Calculated properties

## thallium nickel hafnium fluoride TlNiHf₂F₁₁ (space group P1̄)
PBE+U results
cell length a: 5.506 Å
b-axis length: 5.742 Å
c-axis length: 7.751 Å

## HfCrN2 (space group P-6m2)
PET-OMat-S (machine-learned potential) results
shear modulus (VRH average): 153.5 GPa
Young's modulus E in the Hill approximation: 391.0 GPa
elastic stiffness constant C11: 428.1 GPa
elastic stiffness constant C12: 161.6 GPa
elastic stiffness constant C13: 192.7 GPa
elastic stiffness constant C33: 720.1 GPa

## BaC2 (space group P6/mmm)
DFT-PBEsol results
volume per atom: 12.2 A^3/atom

## brookite titania (space group Pbca), -3% uniaxial strain along [001]
PET-OMAD-S (machine-learned potential) results
volume per atom: 10.5 A^3/atom
measured: unstrained TiO2 (Pbca): volume 10.72 Å³/atom (diffraction)

## Pt-Cd-Pb compound PtCdPb (space group P4̄2m)
SevenNet-l3i5 (machine-learned potential) results
shear modulus (VRH average): 13.77 GPa
Young's modulus E in the Hill approximation: 38.58 GPa
frequency of the highest optical mode at Γ in the computed cell: 120.5 cm-1
relative energy vs. F4̄3m ordering: 18.94 meV per atom

## indium gallium aluminum nitride In₂Ga₃Al₃N₈ (space group Pm), -1.5% biaxial strain in the (001) plane, other dimensions held
HSE06@PBE results
calculated smallest direct gap: 2.293 eV

## tungsten cobalt silicide WCoSi (space group Pnma)
DFT-PBEsol results
mass density: 12.14 g/cm³
average nearest-neighbor distance: 2.340 Å
cell length a: 6.004 Å
b-axis length: 3.602 Å
c-axis length: 6.850 Å
average distance from the W site to its 15 nearest neighbors: 2.784 Å

## CsBa₂AsBr₂ (space group P6̄m2)
DFT-r2SCAN results
static k value: 10.6

## MnSe (manganese(II) selenide) (space group P6₃/mmc)
PET-OMat-S (machine-learned potential) results
lowest q = 0 optical phonon frequency ν_opt (minus sign if imaginary): 128.0 cm-1

## Mg₂SnGeO₆ (space group R3)
rigid-ion Morse (force field) results
elastic stiffness constant C44: 57.74 GPa
νH: 0.294
aggregate compressional wave velocity VP: 7.188 km/s
shear sound speed (polycrystalline): 3.884 km/s
Debye temperature from elastic constants: 586.5 K

## cesium tungsten oxide CsW₃O₉ (space group P6/mmm), +1% uniaxial strain along [0001]
DFT-PBEsol results
mean density of states in a window of roughly ±0.4 eV centred on EF: 0.121 states/eV per atom
energy difference ΔE with respect to the unstrained lattice: 2.211 meV per atom
uniaxial tensile stress (negative in compression): 5.346 GPa

## CsFe₂SiAs (space group I4mm), spins alternating (110) planes
DFT-PBEsol results
net spin moment: 0.00 Bohr magnetons per atom

## GeSb₂Se₂Te₂, 2D sheet, on the lattice of SnSb2Se2Te2
DFT (LDA) results
remark: doubtful
work function: 5.39 eV

## rubidium iron telluride RbFeTe₂ (space group C2/c), on the lattice of KFeTe2
DFT-PBE results
calculated smallest direct gap: 0.441 eV

## tantalum aluminum boride TaAlB₄ (space group Pmmm)
DFT-PBE results
Fermi-level density of states: 0.210 states/eV per atom
shear modulus (VRH average): 137.5 GPa
Young's modulus E in the Hill approximation: 347.1 GPa

## copper indium aluminum oxide Cu₄In₃AlO₈ (space group P2/m), -0.5% uniaxial strain along [001]
DFT-r2SCAN results
first-shell Cu bond distance (max.): 1.844 Å
⟨ε⊥⟩: 0.197 %

## PbS (lead(II) sulfide), 2D sheet
AM05 results
E_vac − E_VBM: 4.36 eV

## W-Al compound WAl₄ (space group Cm), +0.5% biaxial strain in the (010) plane
DFT-PBE results
volume per atom: 16.3 A^3/atom

## Ge₂SiN₄ (space group Pm), +2% uniaxial strain along [010], other dimensions held
PET-OMAD-S+D3(BJ) (machine-learned potential) results
energy difference ΔE with respect to the unstrained lattice: 6.055 meV per atom
uniaxial tensile stress (negative in compression): 8.292 GPa

## SnGe₂Se₃ (space group P3̄m1)
DFT-PBE results
formation enthalpy: -0.28 eV atom⁻¹

## zirconium titanium palladium silicide ZrTiPd₂Si₄ (space group Pm), +1% biaxial strain in the (100) plane
DFT (LDA) results
mean density of states in a window of roughly ±0.2 eV centred on EF: 0.315 states/eV per atom

## rubidium niobium telluride Rb₃NbTe₄ (space group I4̄2m)
HSE06@PBE results
calculated smallest direct gap: 2.448 eV

## Tl₂Ga₂SbBi₃ (space group Pm)
DFT-PBEsol results
mass density: 9.700 g/cm³
average nearest-neighbor distance: 2.978 Å
cell length a: 4.440 Å
b-axis length: 4.431 Å
c-axis length: 11.33 Å
conventional unit cell angle β: 95.08 °

## hexagonal cesium magnesium trichloride (space group P6₃/mmc)
PBE0@PBE results
calculated smallest direct gap: 7.207 eV
measured: band gap 8.5 eV

## scandium aluminum gallium nitride Sc₃AlGaN₅ (space group Imm2)
DFT-r2SCAN results
remark: without LO-TO splitting
top zone-centre optical mode: 701 cm-1

## scandium gallium oxide ScGaO₃ (space group Cm), -1.6% biaxial strain in the (010) plane
DFT-r2SCAN results
energy difference ΔE with respect to the unstrained lattice: 6.313 meV per atom
average in-plane stress (tensile positive): -5.694 GPa

## magnesium aluminum arsenide Mg₁₀AlAs (space group Amm2), +2.4% uniaxial strain along [010]
MACE-MPA-0 (machine-learned potential) results
energy difference ΔE with respect to the unstrained lattice: 0.881 meV per atom
uniaxial tensile stress (negative in compression): 0.475 GPa

## tin carbide Sn₂C (space group P3m1)
DFT-PBEsol results
mass density: 6.834 g/cm³
average nearest-neighbor distance: 2.311 Å
cell length a: 3.504 Å
c-axis length: 22.80 Å
mean first-shell distance ⟨R⟩ for the Sn site: 2.511 Å

## cobalt zinc oxide CoZnO₂ (space group P3m1), -1% biaxial strain in the (0001) plane
PET-OMat-S (machine-learned potential) results
remark: not the ground state
volume per atom: 12.2 A^3/atom

## PbTiO₃ (PTO) (space group Amm2)
DFT-PBEsol results
volume per atom: 12.3 A^3/atom
measured: PbTiO3 (P4mm): volume 12.67 Å³/atom (158 K, diffraction)

## GeSi₂N₄ (space group Pm), -2.25% biaxial strain in the (010) plane, other dimensions held
GFN1-xTB (tight binding) results
harmonic average of the effective mass of holes over crystal directions: 1.895 m0
energy difference ΔE with respect to the unstrained lattice: 16.19 meV per atom
average in-plane stress (tensile positive): -10.19 GPa

## La2BiSb3 (space group Aem2), -3% biaxial strain in the (001) plane
DFT-PBEsol results
first-shell La bond distance (max.): 3.440 Å
out-of-plane strain normal to (001): 1.515 %